| Crystal | Symmetry | Method | Result | lab value |
|---|---|---|---|---|
| SiH3I | Cmc21 | r2SCAN+D4 | atomic volume 20.3 Å^3/atom | SiH3I (P21/c): volume 19.59 Å³/atom (diffraction) |
| Ruddlesden–Popper Sr₃V₂O₇ | I4/mmm, tetragonal | PBE | crystal density 5.25 g/cm3; decomposition energy ΔEd (compound minus competing phases) 13 meV/atom; crystal binding energy relative to isolated atoms 5.87 eV/atom; total DOS at the Fermi energy 0.30 per eV per atom | - |
| CaHBr | P4/nmm, tetragonal | HSE06+D3 | atomic volume 18.3 Å^3/atom | volume 19.62 Å³/atom (diffraction) |
| KSc₂InSe₄ | P2/m, monoclinic | r2SCAN+rVV10 | formation energy from the elements -1.63 eV/atom | - |
| Li3Co5O8 | P2/m | r2SCAN+U | highest magnetic moment on any atom 2.52 μ_B; magnetic polarization J 0.00 T; min(E_non-FM) − EFM -13 meV per magnetic atom | - |
| Sr2ScPaO6 | I4/m | PBE | crystal density 6.10 g/cm3; decomposition energy ΔEd (compound minus competing phases) -53 meV/atom; crystal binding energy relative to isolated atoms 6.65 eV/atom | - |
| Mn2FeZnN | P4/mmm | r2SCAN | formation energy from the elements -0.27 eV/atom | - |
| Rb2CoTe2 | Ibam | r2SCAN+rVV10 | atomic volume 37.2 Å^3/atom | - |
| Ba2SrInO | P4/mmm | r2SCAN+rVV10 | atomic volume 31.1 Å^3/atom | - |
| Pa₂W₂O₁₁ | Cmm2, orthorhombic | HSE06 | calculated electronic band gap 3.98 eV | - |
| Bi₂Th₃Te₅ | I4̄3m, cubic | r2SCAN+rVV10 | net magnetic moment μ 0.08 Bohr magnetons per atom | - |
| RbCuSb₂Se₄ | Cmcm, orthorhombic | r2SCAN+rVV10 | bulk modulus B0 43 GPa | - |
| CaHfO₃ | R3̄, rhombohedral | r2SCANh | atomic volume 13.4 Å^3/atom | - |
| MnFe₂B₄ | Immm, orthorhombic | r2SCAN | highest magnetic moment on any atom 2.41 μ_B; magnetic polarization J 0.00 T; absolute DOS spin polarization at EF 0.0 %; min(E_non-FM) − EFM -34 meV per magnetic atom | - |
| Mg₃SbBr₃ | Pm3̄m, cubic | a fit to the RPA's screening (on r2SCAN's bands) | reciprocal screening length 1.16 Å⁻¹ | - |
| Mn2NiCu2 | I4/mmm | r2SCAN | atomic volume 12.6 Å^3/atom | - |